Calculated properties

At the MACE-MPA-0 (machine-learned potential) level, Ba2 Hf1 O1 S3 (space group Immm, No. 71) shows a lowest optical-branch frequency at the BZ center (negative for an imaginary mode) of -65.35 cm-1. Measurements on undoped Ca1 O11 Ta4 (P6322) find a band gap of 4.5 eV (optical transmission). At the DFT-HSE06 level, Nb incorporated on the Ta sublattice (NbTa) (site 2 of 2) in Ca1 O11 Ta4 (space group P6<sub>3</sub>22, No. 182) (1 of 8 replaced) shows a computed largest gap near E<sub>F</sub> of 4.933 eV and a computed occupied-unoccupied gap of 4.933 eV. According to PET-OMat-S (machine-learned potential), ordered Zr<sub>0.5</sub>Ti<sub>0.5</sub>Si<sub>0.5</sub>Ge<sub>0.5</sub> (space group Pm, No. 6) has a compression modulus of 131 GPa. At the r2SCAN+SOC level, a sheet of Pd1 Se6 W1 Zr1 shows a density of states within about 0.4 eV of the Fermi energy of 0.251 states/eV per atom. According to MACE-MPA-0 (machine-learned potential), Ta3Pt (space group Pm-3n) has a compression modulus of 305 GPa. Experimentally, F6 Ni1 Sr1 (R-3m) has a volume of 12.02 Å³/atom (diffraction). According to PET-OMAD-S (machine-learned potential), F6 Ni1 Sr1 (space group R-3m, No. 166) has an average volume per atom of 12.1 Å³/atom. At the DFT-HSE06 level, a neutral Ta-site vacancy (VTa) (site 1 of 2) in Nb1 Si8 Ta2 W1 (space group P2/m, No. 10) (24-atom cell, chemical potentials of the pure elements) (remark: doubtful: it includes the strain energy of another functional's geometry) shows a formation enthalpy of 4.86 eV. At the DFT-HSE06 level, Co incorporated on the Rh sublattice (CoRh) in Ga3 Rh2 Sr2 (space group C2/m, No. 12) (1 of 8 replaced) (remark: doubtful: it includes the strain energy of another functional's geometry) shows a substitutional energy of 2.27 eV. According to MACE-MPA-0 (machine-learned potential), Te substituting for S in CdHg2S2Se (space group Cmc21) (1 in 12) has a substitutional energy of 0.18 eV. At the optB88-vdW level, TaWMoSe6 (space group Cm) shows a density of states within about 0.2 eV of the Fermi energy of 0.382 states/eV per atom. According to DFT (LDA), Si incorporated on the Al sublattice (SiAl) in ordered In<sub>0.75</sub>Al<sub>0.25</sub>As<sub>0.5</sub>Sb<sub>0.5</sub> (space group C2, No. 5) (1 of 5 replaced) (remark: doubtful) has a substitutional energy of 1.12 eV. According to DFT-PBEsol, Co2 Ir1 Pt1(11-20) (space group R-3m, No. 166) (6.6 Å thick) has an E<sub>vac</sub> − E<sub>F</sub> of 4.81 eV. At the DFT-HSE06 level, N incorporated on the B sublattice (NB) in Co<sub>2</sub>B (dicobalt boride) (space group I4/mcm, No. 140) (1 of 8 replaced) (remark: doubtful: the cell isn't fully relaxed) shows a density of states within about 0.4 eV of the Fermi energy of 0.237 states/eV per atom, a spin polarization P close to the Fermi level of -12.21 %, a net spin magnetic moment per cell of 28.14 μ_B and a highest spin magnetic moment among all atomic sites of 2.038 μ_B. At the DFT-PBEsol level, a (001) film of Hf2O (about 8 Å thick) shows an E<sub>vac</sub> − E<sub>F</sub> of 3.37 eV. At the EAM (force field) level, Ag1 Cu4 Ni3 (space group Pmm2, No. 25) shows a compression modulus of 117 GPa. According to DFT-r2SCAN, a neutral Al-site vacancy (VAl) in L12 scandium trialuminide (simulation box of 32 atoms) has a mean radial shift ⟨Δr⟩ of the defect's first neighbours (negative if inward) of -0.014 Å and a largest host-atom relaxation distance of 0.029 Å.